Computed values

| Crystal | Symmetry | Case | Method | Remark | Result | experiment |
|---|---|---|---|---|---|---|
| NiO | - | isolated sheet | GGA-PBE | - | net moment 0.50 μB per atom | - |
| In2Ga2P3As | R3m | - | r2SCAN meta-GGA | - | volume 23.6 Å³ per atom | - |
| rock-salt ScN | Fm-3m | - | LAK | - | volume 11.7 Å³ per atom | volume = 11.39 Å³/atom (diffraction) |
| PbSi3C2Ge2 | Cmm2 | -3% axial strain in the [001] direction | r2SCAN meta-GGA | - | density of states within about 0.2 eV of the Fermi level 0.255 states/eV per atom; energy relative to the unstrained cell 5.933 meV/atom; uniaxial stress, positive in tension -3.800 GPa | - |
| RuNiAl2 | P4/mmm | -0.5% axial strain in the [100] direction | PET-OMat-S (machine-learned potential) | - | volume 12.8 Å³ per atom | - |
| ScNbO4 | P-4m2 | under 20 GPa pressure | PET-OMat-S (machine-learned potential) | - | volume 10.0 Å³ per atom | - |
| corundum V2O3 | R-3c | ε_biax = +0.75% in the (0001) plane | DFT-LDA | doubtful | density of states within about 0.2 eV of the Fermi level 0.480 states/eV per atom; spin polarisation near the Fermi level 12.74 % | - |
| ilmenite-type MnTiO3 | - | - | r2SCAN meta-GGA | - | hole mass (harmonic mean over directions) 2.715 m_e; largest spin moment on one atom 4.400 μB | ordered moment = 4.55 μB (for Mn, at 4.2 K, by neutron diffraction) |